Calculations on ReTe2 (rhenium ditelluride) (#205) with revPBE yield a calculated band gap Eg of 0.00 eV.

With DFT-PBE, we obtain for Ta3Al5 (#47) (-1% biaxial strain in the (001) plane) a maximum first-shell Al–neighbour separation r_max of 3.020 Å and a strain along the (001) plane normal of 0.900 %.

Calculations on ZrSi2O6 (#5) with HSE06@PBE yield a calculated band gap Eg of 6.98 eV.

With BLYP, we obtain for Ga2Al5As7 (#5) (C2 order with 48% unlike pairs) a hole effective mass mh* harmonically averaged over directions of 0.198 m₀.

With DFT-r2SCAN, we obtain for D022 VPt3 (#139) a DOS within ~0.2 eV of EF of 0.750 states/eV per atom, an average Fermi velocity of 4.039 10⁵ m/s, a spin polarisation near the Fermi level of 42.78 % and a largest on-site spin moment of 1.270 μ_B. Experimentally, VPt3 (phase not stated) has an ordered moment of 1 μB (for V, 1.7 K, atomically ordered).

Calculations on wurtzite AlSb (P63mc) with DFT-HSE06 yield a calculated minimum direct band gap of 1.576 eV. As measured, AlSb (F-43m) has a smallest direct gap of 2.22 eV (300 K).

With r²SCAN+rVV10, we obtain for RbY2CuS4 (#63) (on the lattice of KY2CuS4) a calculated band gap Eg of 1.11 eV.

Calculations on ZrTiGe2 (#38) (-1% biaxial strain in the (001) plane) with DFT (LDA) yield a DOS within ~0.2 eV of EF of 0.403 states/eV per atom, a strain-induced change in total energy of 3.139 meV per atom and a mean in-plane normal stress in the tension-positive convention of -2.863 GPa.

With DFT-PBEsol, we obtain for InGaP2 (#115) an average volume per atom of 22.6 Å3/atom.

With DFT-PBEsol, we obtain for NiAgCu2 (#119) a calculated band gap Eg of 0.00 eV.

With DFT-PBE, we obtain for Ge2Si (#225) (on the lattice of Pt2Si) a mean nearest-neighbour distance of 2.486 Å and an average Ge-site bond length (4 nearest neighbors) of 2.486 Å.

With HSE06@PBE, we obtain for Zn2STe (#115) (-3% biaxial strain in the (001) plane) a calculated minimum direct band gap of 1.643 eV.

Calculations on Mg4Zn3O7 (#8) (+1.5% uniaxial strain along [001]) with SevenNet-l3i5 (machine-learned potential) yield an average volume per atom of 10.0 Å3/atom.

Calculations on wurtzite ZnTe (P63mc) with PBEsol+D3 yield an average volume per atom of 27.3 Å3/atom. When it is measured, the volume is 27.59 Å³/atom (diffraction).

With PET-OMAD-S (machine-learned potential), we obtain for GaAlAsSb (#25) a ΔHf of -0.22 eV per atom.

Calculations on HfZrS2Se2 (#8) (+2.25% uniaxial strain along [001], other dimensions held) with PBE+D3(BJ) yield a hole effective mass mh* harmonically averaged over directions of 0.305 m₀, a strain-induced change in total energy of 4.332 meV per atom and a uniaxial stress (tension positive) of 2.727 GPa.

With GLLB-SC, we obtain for CdZn3S3Se (#156) a calculated band gap Eg of 2.57 eV.

Calculations on Cu2ScGaO4 (#164) with DFT-PBE yield an a-axis lattice constant of 3.131 Å, a c-axis lattice parameter of 11.51 Å, a calculated density of 5.196 g/cm^3 and a mean nearest-neighbour distance of 1.908 Å.

Calculations on MgAuF3 (#221) with PET-MAD-S 1.6 (machine-learned potential) yield a bulk modulus B0 of 101 GPa.

With HSE06@PBE, we obtain for Ag2TaNbO6 (#5) (remark: doubtful: the cells may differ in a second way, such as a distortion that only some of them made, so their differences needn't come from the stated change) a calculated band gap Eg of 3.15 eV.

Calculations on cubic sodium magnesium fluoride with GW (G₀W₀@PBE) yield a calculated band gap Eg of 10.36 eV.

With DFT (LDA), we obtain for ScGa3N4 (#6) (remark: doubtful) a hole effective mass mh* harmonically averaged over directions of 0.525 m₀.

With DFT-PBEsol, we obtain for RhCoAs (#62) (+1.2% uniaxial strain along [010]) a calculated band gap Eg of 0.00 eV.

With MACE-MPA-0 (machine-learned potential), we obtain for ScIn3O6 (#146) a C44 of 63.55 GPa, a Poisson's ratio (Voigt–Reuss–Hill average) of 0.318, a polycrystalline longitudinal elastic wave velocity vl of 6.239 km s⁻¹, an aggregate shear-wave velocity VS of 3.224 km s⁻¹ and an elastic-constant Debye temperature TD of 457.9 K.